YO (Fm-3m): theory against experiment

Lattice constant a: measured: 4.872 Å (polycrystal, X-ray diffraction of pellets) | calculated: DFT-r2SCAN 4.796 Å; DFT-PBE 4.822 Å